Compound  Symmetry  System  Functional  Result  expt.
AgLaO₈SSe  P3m1, No. 156  +1.2% biaxial strain in the (0001) plane  HSE06  a 5.439 Å; lattice constant c 7.584 Å; density ρ 4.151 g cm⁻³; avg. NN distance rNN 1.713 Å; shortest S–neighbor distance in the first coordination shell 1.471 Å; longest center-to-vertex distance in the S coordination polyhedron 1.472 Å  -
ordered RuAl₁.₅Ga₀.₅  C2, No. 5  -  r2SCAN  a 4.702 Å; unit-cell edge length b 8.017 Å; lattice constant c 4.962 Å; density ρ 7.095 g cm⁻³; avg. NN distance rNN 2.564 Å; β angle of the conventional unit cell 118.0 deg  -
F₆Li₂W  P3̄1m, No. 162  P-31m order with 67% unlike pairs  r2SCAN  a 4.874 Å; lattice constant c 4.590 Å; density ρ 5.482 g cm⁻³; avg. NN distance rNN 1.983 Å  -
Ca2CuO3  Immm  -  PBEsol  a 3.236 Å; unit-cell edge length b 3.781 Å; lattice constant c 12.04 Å; density ρ 4.323 g cm⁻³; avg. NN distance rNN 2.038 Å  a = 3.259, b = 3.779, c = 12.239 Å (diffraction, on the paper's own axes), density 4.28 g/cm³ (single crystal, directly measured density)
Pt₂S₄TaTe₂  C2/m, No. 12  +3% biaxial strain in the (001) plane  r2SCAN  a 19.23 Å; unit-cell edge length b 3.728 Å; lattice constant c 6.183 Å; density ρ 7.185 g cm⁻³; avg. NN distance rNN 2.499 Å; shortest S–neighbor distance in the first coordination shell 2.403 Å  -
Ba₂BiHgSb  Cmc2₁, No. 36  +1.5% biaxial strain in the (001) plane  r2SCAN  a 5.062 Å; unit-cell edge length b 18.98 Å; lattice constant c 8.226 Å; density ρ 6.775 g cm⁻³; avg. NN distance rNN 3.226 Å; shortest Ba–neighbor distance in the first coordination shell 3.463 Å  -
HgSeSn  R3m, No. 160  -  PBEsol  a 3.729 Å; lattice constant c 25.19 Å; density ρ 6.542 g cm⁻³; avg. NN distance rNN 2.864 Å  -
ordered Cd₀.₇₅Zn₀.₂₅S₀.₅Te₀.₅  R3m, No. 160  +1% biaxial strain in the (0001) plane  HSE06  a 4.367 Å; lattice constant c 42.15 Å; density ρ 5.166 g cm⁻³; avg. NN distance rNN 2.557 Å; shortest Cd–neighbor distance in the first coordination shell 2.536 Å; longest center-to-vertex distance in the Cd coordination polyhedron 2.837 Å  -
InO₇ScSi₂  Imma, No. 74  -1% biaxial strain in the (001) plane  r2SCAN  a 6.518 Å; unit-cell edge length b 6.623 Å; lattice constant c 9.415 Å; density ρ 5.359 g cm⁻³; avg. NN distance rNN 1.843 Å; shortest Si–neighbor distance in the first coordination shell 1.764 Å  -
Cu₂S₅Sr₂U  C2/m, No. 12  +3% uniaxial strain along [001]  PBEsol  a 12.81 Å; unit-cell edge length b 3.882 Å; lattice constant c 9.440 Å; density ρ 5.550 g cm⁻³; avg. NN distance rNN 2.465 Å; shortest U–neighbor distance in the first coordination shell 2.650 Å  -
CGa₂NY₆  P4/mmm, No. 123  -  r2SCAN  a 4.795 Å; lattice constant c 9.593 Å; density ρ 5.261 g cm⁻³; avg. NN distance rNN 2.587 Å  -
B₂CaF₈  P3̄m1, No. 164  +0.8% biaxial strain in the (0001) plane  rev-vdW-DF2  a 5.683 Å; lattice constant c 4.897 Å; density ρ 2.590 g cm⁻³; avg. NN distance rNN 1.487 Å; shortest B–neighbor distance in the first coordination shell 1.374 Å; longest center-to-vertex distance in the B coordination polyhedron 1.432 Å  -
copper iron disulfide  I4̄, No. 82  +3% uniaxial strain along [001]  PBEsol  a 5.088 Å; lattice constant c 10.49 Å; density ρ 4.487 g cm⁻³; avg. NN distance rNN 2.211 Å; shortest S–neighbor distance in the first coordination shell 2.196 Å; longest center-to-vertex distance in the S coordination polyhedron 2.258 Å  unstrained CuFeS2 (chalcopyrite, I-42d): density 4.088 g/cm³
Al₆Si₅  R3̄c, No. 167  -1% uniaxial strain along [0001]  HSE06  a 11.29 Å; lattice constant c 11.35 Å; density ρ 2.402 g cm⁻³; avg. NN distance rNN 2.450 Å; shortest Si–neighbor distance in the first coordination shell 2.362 Å; longest center-to-vertex distance in the Si coordination polyhedron 2.589 Å  -
zirconium orthogermanate  I4₁/a, No. 88  -  r2SCAN  a 4.879 Å; lattice constant c 10.59 Å; density ρ 6.004 g cm⁻³; avg. NN distance rNN 1.837 Å; shortest Zr–neighbor distance in the first coordination shell 2.145 Å; longest center-to-vertex distance in the Zr coordination polyhedron 2.275 Å  a = 4.87, c = 10.57 Å (scheelite type)
Mg₂Pb₃S₂Se₃  Imm2, No. 44  +1.5% uniaxial strain along [100]  HSE06  a 4.112 Å; unit-cell edge length b 5.911 Å; lattice constant c 20.64 Å; density ρ 6.430 g cm⁻³; avg. NN distance rNN 2.787 Å; shortest Pb–neighbor distance in the first coordination shell 2.849 Å  -
Al₈W  I4/mmm, No. 139  -  r2SCAN  a 8.693 Å; lattice constant c 3.721 Å; density ρ 4.721 g cm⁻³; avg. NN distance rNN 2.726 Å; shortest W–neighbor distance in the first coordination shell 2.721 Å; longest center-to-vertex distance in the W coordination polyhedron 2.831 Å  -
Al₃As₇Ga₄  R3, No. 146  -  r2SCAN  a 10.61 Å; lattice constant c 9.826 Å; density ρ 4.596 g cm⁻³; avg. NN distance rNN 2.455 Å  -
GaRe₅  Cmmm, No. 65  -  PBEsol  a 3.943 Å; unit-cell edge length b 11.18 Å; lattice constant c 3.952 Å; density ρ 19.08 g cm⁻³; avg. NN distance rNN 2.672 Å  -
Ga₂HfZn  P4/mmm, No. 123  -  PBEsol  a 4.031 Å; lattice constant c 3.951 Å; density ρ 9.915 g cm⁻³; avg. NN distance rNN 2.822 Å  -
Al₆Co₅Pt  Cmmm, No. 65  at 8 GPa  r2SCAN  a 4.005 Å; unit-cell edge length b 12.02 Å; lattice constant c 5.706 Å; density ρ 7.881 g cm⁻³; avg. NN distance rNN 2.414 Å; shortest Co–neighbor distance in the first coordination shell 2.396 Å  -
NbO₇Y₃  Cmcm, No. 63  +2.4% biaxial strain in the (001) plane  HSE06  a 10.76 Å; unit-cell edge length b 7.474 Å; lattice constant c 7.347 Å; density ρ 5.301 g cm⁻³; avg. NN distance rNN 2.097 Å; shortest Nb–neighbor distance in the first coordination shell 1.926 Å  -
elemental silicon  C2/m, No. 12  -  r2SCAN  a 10.71 Å; unit-cell edge length b 3.839 Å; lattice constant c 6.537 Å; density ρ 2.167 g cm⁻³; avg. NN distance rNN 2.336 Å; β angle of the conventional unit cell 106.1 deg  Si (diamond type, Fd-3m): density 2.33 g/cm³
PtS₈Sn₂V  P2/m, No. 10  -2.4% uniaxial strain along [100]  rev-vdW-DF2  a 6.076 Å; unit-cell edge length b 3.576 Å; lattice constant c 11.26 Å; density ρ 5.024 g cm⁻³; avg. NN distance rNN 2.476 Å; shortest Sn–neighbor distance in the first coordination shell 2.542 Å  -
BaSb3  P21/c  at 2 GPa  r2SCAN  a 7.013 Å; unit-cell edge length b 8.070 Å; lattice constant c 10.19 Å; density ρ 5.985 g cm⁻³; avg. NN distance rNN 3.002 Å; shortest Ba–neighbor distance in the first coordination shell 3.543 Å  -
C40 titanium disilicide  -  -  r2SCAN  a 4.705 Å; lattice constant c 6.562 Å; density ρ 4.119 g cm⁻³; avg. NN distance rNN 2.564 Å; shortest Ti–neighbor distance in the first coordination shell 2.586 Å; longest center-to-vertex distance in the Ti coordination polyhedron 2.758 Å  TiSi2 (P6422): a = 4.69, c = 6.49 Å (film, Bragg-Brentano X-ray diffraction); TiSi2 (orthorhombic, Fddd): density 4 g/cm³
ordered Ta₀.₂₅Nb₀.₇₅As₀.₅P₀.₅  C2, No. 5  +3% biaxial strain in the (001) plane  r2SCAN  a 4.942 Å; unit-cell edge length b 11.95 Å; lattice constant c 4.739 Å; density ρ 7.966 g cm⁻³; avg. NN distance rNN 2.567 Å; shortest P–neighbor distance in the first coordination shell 2.551 Å  -
Sr2ZrPt3Sb4  P-4m2  +2.4% biaxial strain in the (001) plane  r2SCAN  a 4.725 Å; lattice constant c 11.13 Å; density ρ 8.947 g cm⁻³; avg. NN distance rNN 2.889 Å; shortest Pt–neighbor distance in the first coordination shell 2.693 Å; longest center-to-vertex distance in the Pt coordination polyhedron 2.840 Å  -
CoPt₂  I4₁/amd, No. 141  no spin  r2SCAN  a 3.791 Å; lattice constant c 22.88 Å; density ρ 18.14 g cm⁻³; avg. NN distance rNN 2.627 Å  -
weberite-type Ag₂O₇Te₂  -  +0.75% biaxial strain in the (001) plane  r2SCAN  a 7.346 Å; unit-cell edge length b 10.29 Å; lattice constant c 7.507 Å; density ρ 6.821 g cm⁻³; avg. NN distance rNN 1.994 Å; shortest Ag–neighbor distance in the first coordination shell 2.267 Å  Ag2O7Te2 (Imma): a = 7.266, b = 10.143, c = 7.602 Å (on the paper's own axes)
caesium silver bismuth bromide double perovskite  -  -  PBEsol  a 11.19 Å; density ρ 5.038 g cm⁻³; avg. NN distance rNN 3.002 Å; shortest Cs–neighbor distance in the first coordination shell 3.956 Å; longest center-to-vertex distance in the Cs coordination polyhedron 3.956 Å  a = 11.25 Å (cubic double perovskite, single crystal, 298 K)
SrTe₃  P4̄2₁m, No. 113  at 2 GPa  HSE06  a 7.729 Å; lattice constant c 4.192 Å; density ρ 6.238 g cm⁻³; avg. NN distance rNN 2.954 Å; shortest Sr–neighbor distance in the first coordination shell 3.467 Å; longest center-to-vertex distance in the Sr coordination polyhedron 4.192 Å  -